Calculations on Hf<sub>2</sub>Zr<sub>2</sub>CN<sub>3</sub> (R3m, no. 160) (uniaxial [0001] strain of +2%) with GGA-PBEsol yield a volume of 11.9 Å³/atom. Calculations on ordered Sc<sub>0.5</sub>In<sub>0.5</sub>N (R-3m, no. 166) (biaxial ε<sub>∥</sub> = +1.5%, (0001) plane) with WC yield a volume of 12.1 Å³/atom. With PET-MAD-S 1.6 (machine-learned potential), we obtain for ordered MgSe<sub>0.75</sub>Te<sub>0.25</sub> (P3m1, no. 156) (uniaxial [1-100] strain of +1.6%) a volume of 28.2 Å³/atom. With DFT-LDA, we obtain for titanium vanadium nitride (Ti<sub>4</sub>V<sub>3</sub>N<sub>7</sub>) (C2/m, no. 12) a volume of 8.7 Å³/atom. With PET-OMat-S+D3(BJ) (machine-learned potential), we obtain for ordered Zr<sub>0.5</sub>Ti<sub>0.5</sub>O<sub>2</sub> (Cm, no. 8) (biaxial ε<sub>∥</sub> = +3%, (001) plane) (remark: doubtful) a volume of 13.9 Å³/atom. Calculations on lead bismuth tantalum oxide (Pb<sub>2</sub>BiTaO<sub>6</sub>) (P4/mmm, no. 123) (external pressure of 9 GPa) with SevenNet-0 (machine-learned potential) yield a volume of 14.6 Å³/atom. Calculations on orthorhombic SrSnO<sub>3</sub> (Pnma, no. 62) with GGA-PBE yield a volume of 13.8 Å³/atom. When it is measured, the volume is 13.13 Å³/atom (diffraction). Calculations on cesium gold indium bromide (Cs<sub>2</sub>AuInBr<sub>6</sub>) (Fm-3m, no. 225) with GGA-PBE yield a volume of 34.9 Å³/atom.